First-principles data

GW (G0W0 from PBEsol) gives rutile germania (P42/mnm) (+1.6% [100] uniaxial strain, lateral dimensions fixed) a calculated band gap of 3.45 eV. Experimentally, unstrained GeO2 (rutile, P42/mnm) has a band gap of 4.68 eV (10 K, optical absorption).

HSEsol predicts that CuTa3O8 (Pmmn) (on the lattice of NaTa3O8) has a calculated minimum direct energy gap of 1.974 eV.

r²SCAN predicts that Ta3VSe10 (Amm2) has a volume of 32.1 Å³ per atom.

PBE predicts that ordered Ga0.5Al0.5P (R3m) has a frequency of the lowest Γ-point optical mode (negative values denote imaginary frequencies) of 94.45 cm-1.

LDA predicts that GeZnO2 (Pmma) has a volume of 14.2 Å³ per atom.

HSE06@PBE predicts that InAlO3 (R32) (+2% (10-10) biaxial strain) has a calculated minimum direct energy gap of 4.317 eV.

PBE+rVV10L gives NbMoSe2Te2 (P-6m2) a heat of formation of -0.50 eV per atom.

PBEsol predicts that NbWV2O8 (Pmmm) (remark: doubtful: it includes the strain energy of another functional's geometry) has a heat of formation of -2.30 eV per atom.

PBEsol predicts that wurtzite mercuric telluride (P63mc) has a ρ of 7.841 g/cm³, an average nearest-neighbor distance of 2.825 Å, an a-axis length of 4.607 Å, a c lattice constant of 7.561 Å and a mean bond length between the Hg site and its 4 nearest neighbours of 2.826 Å. Experiment gives HgTe (F-43m) a density of 8.079 g/cm³ (single crystal, 290 K).

PBE predicts that RuNi2AgAl4 (R-3m) (+3.6% biaxial strain in the (0001) plane) has an electronic DOS in a window of about ±0.2 eV centered on the Fermi energy of 0.334 states/eV per atom, a strain-induced change in total energy of 29.88 meV/atom and a mean in-plane stress σ∥ (positive = tensile) of 9.519 GPa.

LDA predicts that Ta (Fm-3m) (remark: doubtful: the cell is unstable against strain in DFT) has a C11 of 80.94 GPa, a C12 of 297.7 GPa and a C44 of 24.08 GPa.

r²SCAN predicts that GaSc2BN4 (Pm) has an orientationally averaged effective hole mass (harmonic average) of 1.095 m_0.

vdW-DF-cx predicts that Mg3GeO4 (Cm) (remark: doubtful: it includes the strain energy of another functional's geometry) has a heat of formation of -2.46 eV per atom.

LDA gives rutile tungsten dioxide an electronic DOS in a window of about ±0.2 eV centered on the Fermi energy of 0.242 states/eV per atom.

r²SCAN predicts that TiYAl2O6 (P4/mmm) has an electronic DOS in a window of about ±0.2 eV centered on the Fermi energy of 0.131 states/eV per atom, a spin polarization P close to the Fermi level of 100 % and a highest spin magnetic moment among all atomic sites of 1.003 Bohr magnetons.

SevenNet-l3i5 (machine-learned potential) predicts that Ti3Mo3Al2C4 (P3m1) has a GH of 79.41 GPa, an isotropic Young's modulus in the Voigt–Reuss–Hill (VRH) scheme of 209.0 GPa, a C11 of 297.0 GPa, a C12 of 126.2 GPa, a C13 of 141.8 GPa and a C33 of 291.8 GPa.

PET-OMAD-S (machine-learned potential) predicts that cubic LAO (-1.5% axial strain in the [110] direction) has a volume of 10.8 Å³ per atom. In the lab, unstrained LaAlO3 (Pm-3m) shows a volume of 11.08 Å³/atom (diffraction).

PBE predicts that Fe2CoNi (P4/mmm) (+1% [001] uniaxial strain, lateral dimensions fixed) has a magnetic moment per atom of 1.92 Bohr magnetons per atom.

PBE+U gives VNbO4 (I41md) a highest spin magnetic moment among all atomic sites of 1.823 Bohr magnetons.

AM05 gives Ru2FePb (Fm-3m) (remark: doubtful) an electronic DOS in a window of about ±0.2 eV centered on the Fermi energy of 0.641 states/eV per atom and a spin polarization P close to the Fermi level of 36.35 %.

PET-OMat-S (machine-learned potential) predicts that ZnSO4 (zinc sulphate) (F-43m) (at a pressure of 1.5 GPa) (remark: without LO-TO splitting) has a maximum zone-center phonon frequency (no LO-TO splitting) of 1133 cm-1.

PBEsol predicts that B2Al3P4As (R3m) has a calculated minimum direct energy gap of 0.663 eV.

PBEsol predicts that a sheet of NbOBrI (+3% biaxial strain in its plane) has an ionisation energy of 5.18 eV.

PBE gives ordered Mg0.5Zn0.5O (P3m1) a heat of formation of -2.05 eV per atom.

LDA gives ScGa2Al2N5 (C2/m) a volume of 9.2 Å³ per atom.

PBEsol predicts that Ti2HfCN2 (I4/mmm) has a frequency of the lowest Γ-point optical mode (negative values denote imaginary frequencies) of 188.4 cm-1.

r²SCAN gives ilmenite-type LN an orientationally averaged effective hole mass (harmonic average) of 1.770 m_0.

PBE gives In3GaAlSb5 (Cm) a volume of 33.8 Å³ per atom.

HSE06 predicts that GeSb2S4 (R3m) (at a pressure of 6 GPa) (remark: doubtful: the gap is so narrow that the bands may be crossed or inverted) has a calculated minimum direct energy gap of 0.130 eV.

mBJ predicts that ordered Mg0.875Zn0.125O (P2/m) has an effective mass of electrons of 0.44 m_0.

PBEsol gives La2ScFeO6 (P4/mmm) (at a pressure of 5 GPa) a density of states at the Fermi level of 0.362 states/eV per atom and a spin polarization P close to the Fermi level of -79.65 %.

r²SCAN gives Ta3Ge (Pm-3m) a volume of 17.1 Å³ per atom.